Computed values

ZnV₂O₆ (zinc metavanadate) (space group Pbcn) | HSE | computed energy gap: 3.49 eV [measured: ZnV2O6 (C2/m): band gap = 2.09 eV (powder, diffuse reflectance)]
PbGa15RhSn7O40 (space group P1) | r2SCANh | computed energy gap: 2.05 eV
CdSb2O6 (space group P-31m) | HSE | computed energy gap: 3.56 eV [measured: band gap = 3.48 eV (powder, diffuse reflectance)]
AtMn₁₅NaSe₁₅ (space group C2) | HSE | computed energy gap: 2.98 eV
BiGe₅₂Tl (space group R3m) | r2SCANh | computed energy gap: 0.50 eV
FeGaO₃ (gallium ferrite) (space group C2/m) | HSE | computed energy gap: 3.76 eV [measured: FeGaO3 (Pna21): band gap = 2.3 eV (approximate value)]
Ag₂AsCuO₄ (space group P1) | HSE | computed energy gap: 1.10 eV
Ba₂CuO₆U (space group I4/m) | HSE | computed energy gap: 3.16 eV